Compound  Space group  System  Functional  Remark  Result  lab value
BeSe2  Pnnm  at 2 GPa  DFT-PBEsol  -  lattice constant a 4.811 Å; lattice constant b 5.831 Å; lattice constant c 3.594 Å; density 5.500 g/cm³; mean distance to the nearest neighbour 2.393 Å; shortest distance from Be to another atom 2.399 Å  -
monoclinic Zr₃S₃Se₂Te  Cm  -  r²SCAN+D3(BJ)  -  lattice constant a 19.49 Å; lattice constant b 3.761 Å; lattice constant c 6.247 Å; density 4.759 g/cm³; mean distance to the nearest neighbour 2.614 Å; β of the conventional cell 92.59 °  -
C4H5NO3  P212121  at 2 GPa  HSE06+D3  -  lattice constant a 5.224 Å; lattice constant b 6.891 Å; lattice constant c 11.96 Å; density 1.776 g/cm³; mean distance to the nearest neighbour 1.135 Å; shortest distance from H to its first shell of neighbours 1.006 Å  C4H5NO3 (P212121): a = 7.276, b = 7.67, c = 8.947 Å (295 K, diffraction, on the paper's own axes)
monoclinic Mo₅Ir₃Ni₂ intermetallic  Cm  10 GPa  DFT-r2SCAN  -  lattice constant a 9.971 Å; lattice constant b 2.688 Å; lattice constant c 10.25 Å; density 14.23 g/cm³; mean distance to the nearest neighbour 2.586 Å; mean distance from the Ir site to its 12 nearest neighbours 2.685 Å  -
orthorhombic TiVCr₂N₄ (titanium vanadium chromium nitride)  Pmmm  -  DFT-r2SCAN  -  lattice constant a 2.961 Å; lattice constant b 4.198 Å; lattice constant c 5.929 Å; density 5.832 g/cm³; mean distance to the nearest neighbour 2.091 Å; shortest distance from N to its first shell of neighbours 2.083 Å  -
tetragonal VW₈ intermetallic  I4/mmm  -  DFT-r2SCAN  -  lattice constant a 9.458 Å; lattice constant c 3.153 Å; density 17.92 g/cm³; mean distance to the nearest neighbour 2.719 Å; shortest distance from V to its first shell of neighbours 2.715 Å; longest distance from V to its first shell of neighbours 2.715 Å  -
orthorhombic KRbC₂O₂  Cmcm  uniaxial strain ε = +1.5% along [010]  DFT-HSE06  -  lattice constant a 5.756 Å; lattice constant b 13.16 Å; lattice constant c 5.744 Å; density 2.757 g/cm³; mean distance to the nearest neighbour 1.769 Å; shortest distance from O to its first shell of neighbours 1.299 Å  -
monoclinic Tl₂Cu₂ZrSe₄ (thallium copper zirconium selenide)  C2/m  -  DFT-HSE06  -  lattice constant a 14.43 Å; lattice constant b 3.939 Å; lattice constant c 7.963 Å; density 7.310 g/cm³; mean distance to the nearest neighbour 2.648 Å; β of the conventional cell 108.9 °  -
CuIn3Sb2Te2  P-4m2  -  DFT-r2SCAN  -  lattice constant a 4.547 Å; lattice constant c 12.68 Å; density 5.742 g/cm³; mean distance to the nearest neighbour 2.741 Å  -
InScZnO4  R3m  +2% biaxial strain in the (0001) plane  DFT-r2SCAN  -  lattice constant a 3.480 Å; lattice constant c 25.99 Å; density 5.284 g/cm³; mean distance to the nearest neighbour 2.049 Å; shortest distance from Zn to its first shell of neighbours 1.971 Å; longest distance from Zn to its first shell of neighbours 2.064 Å  -
RhPt2AlGa  Cmmm  +2.4% biaxial strain in the (100) plane  DFT-r2SCAN  -  lattice constant a 2.871 Å; lattice constant b 17.22 Å; lattice constant c 6.069 Å; density 13.06 g/cm³; mean distance to the nearest neighbour 2.576 Å; shortest distance from Al to its first shell of neighbours 2.566 Å  -
rhombohedral CoPd₃ intermetallic  R-3m  15 GPa  DFT-PBEsol  -  lattice constant a 2.643 Å; lattice constant c 25.52 Å; density 12.21 g/cm³; mean distance to the nearest neighbour 2.550 Å; shortest distance from Co to its first shell of neighbours 2.519 Å; longest distance from Co to its first shell of neighbours 2.643 Å  -
orthorhombic TaCoAg intermetallic  Cmcm  uniaxial strain ε = +1.6% along [010]  DFT-r2SCAN  -  lattice constant a 2.937 Å; lattice constant b 16.23 Å; lattice constant c 3.890 Å; density 12.46 g/cm³; mean distance to the nearest neighbour 2.523 Å; shortest distance from Ag to its first shell of neighbours 2.575 Å  -
trigonal Hf₃Ta₂WN₆ (hafnium tantalum tungsten nitride)  P3m1  -  DFT-r2SCAN  -  lattice constant a 3.006 Å; lattice constant c 16.79 Å; density 14.72 g/cm³; mean distance to the nearest neighbour 2.198 Å; shortest distance from N to its first shell of neighbours 2.168 Å; longest distance from N to its first shell of neighbours 2.328 Å  -
tetragonal Ti₂Nb₂WRu₃ intermetallic  P4mm  P4mm ordered phase, 17% dissimilar pairs  DFT-r2SCAN  -  lattice constant a 3.131 Å; lattice constant c 12.60 Å; density 10.33 g/cm³; mean distance to the nearest neighbour 2.699 Å  -
orthorhombic CrTe₂ (chromium telluride)  Pnnm  (001) in-plane biaxial strain of -1%  DFT-PBEsol  not the ground state  lattice constant a 5.480 Å; lattice constant b 6.450 Å; lattice constant c 3.883 Å; density 7.434 g/cm³; mean distance to the nearest neighbour 2.606 Å; shortest distance from Cr to its first shell of neighbours 2.606 Å  -
monoclinic MoSeTe  Cm  (100) in-plane biaxial strain of -1%  r²SCAN+rVV10  -  lattice constant a 28.22 Å; lattice constant b 3.390 Å; lattice constant c 5.866 Å; density 7.300 g/cm³; mean distance to the nearest neighbour 2.591 Å; shortest distance from Te to its first shell of neighbours 2.700 Å  -
monoclinic Hg₄CdZnS₂Se₄  Cm  (100) in-plane biaxial strain of +3%  DFT-r2SCAN  -  lattice constant a 7.101 Å; lattice constant b 13.14 Å; lattice constant c 7.139 Å; density 6.783 g/cm³; mean distance to the nearest neighbour 2.537 Å; shortest distance from S to its first shell of neighbours 2.347 Å  -
Sc2TiInO6  R3  at 2 GPa  DFT-r2SCAN  -  lattice constant a 5.321 Å; lattice constant c 14.27 Å; density 4.964 g/cm³; mean distance to the nearest neighbour 2.048 Å; shortest distance from Sc to its first shell of neighbours 2.063 Å; longest distance from Sc to its first shell of neighbours 2.201 Å  -
rhombohedral Pt₃AuSn₈ intermetallic  R-3  6 GPa  DFT-r2SCAN  -  lattice constant a 9.156 Å; lattice constant c 11.21 Å; density 10.61 g/cm³; mean distance to the nearest neighbour 2.651 Å; shortest distance from Pt to its first shell of neighbours 2.635 Å; longest distance from Pt to its first shell of neighbours 2.673 Å  -
rhombohedral Nb₃TiCN₃  R3m  (10-10) in-plane biaxial strain of -4.5%  DFT-r2SCAN  -  lattice constant a 3.165 Å; lattice constant c 29.09 Å; density 7.854 g/cm³; mean distance to the nearest neighbour 2.113 Å; shortest distance from Ti to its first shell of neighbours 2.048 Å; longest distance from Ti to its first shell of neighbours 2.243 Å  -
AlAsS2  P2/c  at 1.5 GPa  DFT-r2SCAN  -  lattice constant a 7.898 Å; lattice constant b 3.391 Å; lattice constant c 5.886 Å; density 3.614 g/cm³; mean distance to the nearest neighbour 2.393 Å; shortest distance from As to its first shell of neighbours 2.511 Å  -
monoclinic NbV₇B₈ (niobium vanadium boride)  C2  (001) in-plane biaxial strain of +3%  DFT-r2SCAN  -  lattice constant a 4.404 Å; lattice constant b 16.78 Å; lattice constant c 4.237 Å; density 5.687 g/cm³; mean distance to the nearest neighbour 2.032 Å; shortest distance from Nb to its first shell of neighbours 2.282 Å  -
trigonal TiHf₃Se₅Te₃  P3m1  uniaxial strain ε = +2.4% along [1-100]  r²SCAN+D3(BJ)  -  lattice constant a 3.831 Å; lattice constant c 25.49 Å; density 7.075 g/cm³; mean distance to the nearest neighbour 2.706 Å; shortest distance from Te to its first shell of neighbours 2.809 Å; longest distance from Te to its first shell of neighbours 2.861 Å  -
orthorhombic RuMo₃CN  Imm2  uniaxial strain ε = -0.5% along [100]  DFT-r2SCAN  -  lattice constant a 4.145 Å; lattice constant b 4.185 Å; lattice constant c 8.298 Å; density 9.573 g/cm³; mean distance to the nearest neighbour 2.089 Å; shortest distance from Ru to its first shell of neighbours 2.089 Å  -
Ca3Ag4In2  C2/m  -2.4% uniaxial strain along [100]  DFT-r2SCAN  -  lattice constant a 11.02 Å; lattice constant b 4.819 Å; lattice constant c 9.094 Å; density 5.902 g/cm³; mean distance to the nearest neighbour 2.913 Å; shortest distance from Ca to its first shell of neighbours 3.140 Å  -
cubic ScF₃ (scandium fluoride)  Pm-3m  -  DFT-PBEsol  -  lattice constant a 4.026 Å; density 2.593 g/cm³; mean distance to the nearest neighbour 2.013 Å; shortest distance from Sc to its first shell of neighbours 2.013 Å; longest distance from Sc to its first shell of neighbours 2.013 Å  a = 4.01 Å (cubic, A-site-vacant perovskite), density = 2.5 g/cm³
BaMoO4  I41/amd  -  DFT-HSE06  -  lattice constant a 8.021 Å; lattice constant c 7.136 Å; density 4.301 g/cm³; mean distance to the nearest neighbour 1.918 Å  BaMoO4 (scheelite, I41/a): density = 4.975 g/cm³
orthorhombic LaNi intermetallic  Cmcm  -  DFT-r2SCAN  -  lattice constant a 3.823 Å; lattice constant b 11.01 Å; lattice constant c 4.323 Å; density 7.216 g/cm³; mean distance to the nearest neighbour 2.827 Å; shortest distance from La to its first shell of neighbours 2.959 Å  a = 3.907, b = 10.81, c = 4.396 Å (on the paper's own axes)
trigonal Au₄In₃Sb₃ (gold indium antimonide)  P3m1  -  DFT-r2SCAN  -  lattice constant a 4.585 Å; lattice constant c 13.29 Å; density 10.27 g/cm³; mean distance to the nearest neighbour 2.828 Å; shortest distance from Au to its first shell of neighbours 2.781 Å; longest distance from Au to its first shell of neighbours 3.142 Å  -
tetragonal Cd₃Be₂SSe₄  I-4m2  (001) in-plane biaxial strain of +1.5%  DFT-HSE06  -  lattice constant a 3.997 Å; lattice constant c 29.16 Å; density 5.012 g/cm³; mean distance to the nearest neighbour 2.448 Å; shortest distance from Se to its first shell of neighbours 2.304 Å; longest distance from Se to its first shell of neighbours 2.622 Å  -
Co3Ni  I4/mmm  -1% uniaxial strain along [110]  DFT-r2SCAN  -  lattice constant a 3.487 Å; lattice constant c 13.98 Å; density 9.202 g/cm³; mean distance to the nearest neighbour 2.455 Å; shortest distance from Ni to its first shell of neighbours 2.455 Å; longest distance from Ni to its first shell of neighbours 2.476 Å  -